First-principles data

crystal	symmetry	theory	atomic volume [Å3/atom]	lab value
CNNaO	R3m, No. 160	PBE0	14.5	volume 13.93 Å³/atom (diffraction)
HNiSbTi6	Pmm2, No. 25	DFT-r2SCAN	14.7	-
cerium neodymium oxide (Ce3Nd2O9)	I-4m2, No. 119	DFT-r2SCAN	14.9	-
NaTa(BO3)2	R-3	DFT-r2SCAN	10.9	-
Cl4Te	Fdd2, No. 43	r²SCAN+rVV10	29.4	Cl4Te (C2/c): volume 30.23 Å³/atom (diffraction)
cesium tantalum oxide (CsTaO3)	P4mm, No. 99	DFT-HSE06	18.2	-
LiGaH4	I41/amd	r²SCAN+rVV10	10.2	-
Zr3Al2C4	R-3m	r²SCAN+rVV10	12.4	-